Simulation summary

Compound  Space group  System  Theory  Result  experiment
monoclinic Ca2 O6 Os1 Y1  P2_1/c, monoclinic  -  r²SCAN  net magnetic moment μ 0.0 μB per atom  -
tetragonal Gd1 Mg3 Tl4  P4/mmm, tetragonal  -  r²SCAN  net magnetic moment μ 0.0 μB per atom  -
hematite (Fe2O3)  -  -  r2SCAN+U  net magnetic moment μ 0.0 μB per atom  saturation moment per atom = 0.002 μB (α (hematite), in a saturating field, along perpendicular to [111], weak ferromagnetic moment of canted antiferromagnet)
trigonal Au3 K1 S2  P-3m1, trigonal  -  an optimally tuned hybrid with spin-orbit coupling  calculated bandgap energy 2.6 eV  -
cubic Cl1 Cs1 O4  F-43m, cubic  -  HSE  calculated bandgap energy 7.2 eV  -
triclinic C2 Li2 O4  P-1, triclinic  gap: HSE06, wavelength: 589, thickness: 500  r2SCAN with independent particles and HSE06's gap, at 589 nm  sub-direct-gap refractive index n(589 nm) 1.63; optical birefringence at λ = 589 nm (provided ħω is below the direct bandgap) 0.361  -
KNaOs2O6  Imma  -  r²SCAN  net magnetic moment μ 0.0 μB per atom  -
cubic F6 V1 Zr1  Fm-3m, cubic  -  r²SCAN  volume per atom 17 Å^3/atom  volume = 16.74 Å³/atom (diffraction)
orthorhombic F6 K1 Sb1  Cmcm, orthorhombic  -  GGA-PBE  volume per atom 27 Å^3/atom  -
ZnVF4  I41md  -  r²SCAN  volume per atom 12 Å^3/atom  -
NbBi2  I4/mcm  -  r²SCAN  ΔEf 0.1 eV/atom  -
tetragonal Ag1 Br6 Na1 Rb2  I4/m, tetragonal  -  HSE  calculated bandgap energy 1.0 eV  -
monoclinic Ag1 Bi2 K1 O4  C2/m, monoclinic  -  HSE  calculated Eg (direct) 3.09 eV  -
orthorhombic Cs2 Cu2 S4 Sn1  C222, orthorhombic  -  HSEsol  calculated bandgap energy 1.9 eV  -
cubic Ca1 Li1 Rh1 Sn1  F-43m, cubic  -  GGA-PBEsol  volume per atom 18 Å^3/atom  -
hexagonal Cs1 Mg1 Sb1  P6_3/mmc, hexagonal  -  HSEsol  volume per atom 40 Å^3/atom  -
orthorhombic Li2 Pt1 S2  Immm, orthorhombic  compare: mixture  LDA against the same mixture  formation energy with respect to competing phases (LDA) 127 meV per atom  -
orthorhombic Ag1 Br3 Rb2  Pnma, orthorhombic  -  HSEsol  calculated bandgap energy 3.9 eV  -
hexagonal Al1 Ca1 N3 Ti1  P6_3mc, hexagonal  -  GGA-PBE  ρ 3.79 g/cm3; energy relative to competing phases 115 meV per atom; cohesive energy (E_coh) 5.68 eV/atom  -
rhombohedral K2Sn2O3  R-3m, rhombohedral  -  HSE  calculated bandgap energy 1.6 eV  -
Ca2CrO3  Immm  -  HSE  maximum local magnetic moment 2.71 Bohr magnetons; Js 0.00 T; min(E_non-FM) − EFM -308 meV per magnetic atom  -
cubic Au1 La1 Sn1  F-43m, cubic  -  r2SCAN+rVV10  ΔEf -0.9 eV/atom  -
Hg(CN)2  I-42d  -  r2SCAN+D4  ΔEf 0.6 eV/atom  formation enthalpy = 62.5 kcal/mol (298 K)
hexagonal Al3 Ni2 Y1  P6/mmm, hexagonal  -  GGA-PBE  net magnetic moment μ 0.0 μB per atom  -